First-principles data

1. rhombohedral ordered In0.5Ga0.5Se [R3m], +2% (0001) biaxial strain: LDA minimum optical phonon frequency ω_min at the Γ point (imaginary modes negative) 47.05 cm^-1
2. LiPb [P-6m2]: revTPSS V/N 23.3 A^3/atom; vs measured: LiPb (R-3m): volume 22.21 Å³/atom (diffraction)